DFT results

## Ga3AlO6 [Cm], -1% uniaxial strain along [010]
PET-MAD-S 1.6 (machine-learned potential) results
mean atomic volume: 10 Å^3/atom

## Mn<sub>6</sub>Pt<sub>5</sub>Cu [Pmmm, no. 47]
PET-OMat-S (machine-learned potential) results
mean atomic volume: 15 Å^3/atom

## clinoenstatite-type MgGeO<sub>3</sub>
DFT (PBE) results
mean atomic volume: 11 Å^3/atom
experiment: volume 10.88 Å³/atom (293 K, diffraction)

## CuAu-I Ga<sub>0.5</sub>Al<sub>0.5</sub>As, -2% (001) biaxial strain
SCAN results
mean atomic volume: 22 Å^3/atom

## BaAlSiH [P3m1, no. 156], +1% (10-10) biaxial strain
DFT (PBE) results
mean atomic volume: 21 Å^3/atom

## cubic double perovskite ScPb<sub>2</sub>TaO<sub>6</sub>
DFT (LDA) results
mean atomic volume: 13 Å^3/atom

## ZnLaScO<sub>4</sub> [I4mm, no. 107]
CHGNet 0.3.0 (machine-learned potential) results
mean atomic volume: 13 Å^3/atom

## WMoS<sub>2</sub>Se<sub>2</sub> [R3m, no. 160]
rev-vdW-DF2 results
mean atomic volume: 19 Å^3/atom

## GaTaO<sub>4</sub> [Cmc2<sub>1</sub>, no. 36], -1% (010) biaxial strain
DFT (PBE) results
mean atomic volume: 13 Å^3/atom

## Zr<sub>2</sub>V<sub>3</sub>N<sub>5</sub> [R-3m, no. 166]
CHGNet 0.3.0 (machine-learned potential) results
mean atomic volume: 10 Å^3/atom

## ordered Sn<sub>1.5</sub>Ge<sub>0.5</sub>C [I-4m2, no. 119], -2% uniaxial deformation along [110]
PET-OMAD-S (machine-learned potential) results
mean atomic volume: 19 Å^3/atom

## AlN [F-43m], +0.75% uniaxial strain along [111]
PBEsol+D3(BJ) results
mean atomic volume: 10 Å^3/atom
experiment: unstrained AlN (P63mc): volume 10.43 Å³/atom (diffraction)

## YNbO<sub>4</sub> [P-4m2, no. 115]
DFT (PBE) results
mean atomic volume: 12 Å^3/atom
experiment: YNbO4 (C2/c): volume 12.36 Å³/atom (diffraction)

## Pb<sub>3</sub>SeTe<sub>2</sub> [P-3m1, no. 164]
optB88-vdW results
mean atomic volume: 34 Å^3/atom

## Hf2TiSe6 [P-3m1]
rev-vdW-DF2 results
mean atomic volume: 24 Å^3/atom

## In<sub>2</sub>GaP<sub>3</sub> [Cm, no. 8]
MACE-MPA-0 (machine-learned potential) results
mean atomic volume: 25 Å^3/atom

## NiSi3P4 [I-42m], at 4 GPa
DFT (PBE) results
mean atomic volume: 17 Å^3/atom
experiment: NiSi3P4 (I-42m) at ambient pressure: volume 17.22 Å³/atom (diffraction)

## CdSn<sub>3</sub>O<sub>4</sub> [Cm, no. 8]
rev-vdW-DF2 results
mean atomic volume: 17 Å^3/atom

## Na<sub>2</sub>Mg<sub>2</sub>CS [Pmm2, no. 25]
PET-OMAD-S (machine-learned potential) results
mean atomic volume: 21 Å^3/atom

## ZrMoO<sub>4</sub>F<sub>2</sub> [Pmmm, no. 47]
DFT (PBE) results
mean atomic volume: 16 Å^3/atom

## TaW<sub>3</sub>Si<sub>8</sub> [Pmmm, no. 47], +2% (001) biaxial strain
SevenNet-l3i5 (machine-learned potential) results
mean atomic volume: 14 Å^3/atom

## rock-salt BaSe, at 0.5 GPa
LAK results
mean atomic volume: 38 Å^3/atom
experiment: BaSe (Fm-3m) at ambient pressure: volume 35.94 Å³/atom (diffraction)

## LiAuTaCl6 [R3], at 0.5 GPa
rev-vdW-DF2 results
mean atomic volume: 22 Å^3/atom

## beta-PbO<sub>2</sub> [P4<sub>2</sub>/mnm, no. 136], +1.6% uniaxial deformation along [110]
PET-OMat-S (machine-learned potential) results
mean atomic volume: 15 Å^3/atom
experiment: unstrained PbO2 (P42/mnm): volume 13.87 Å³/atom (diffraction)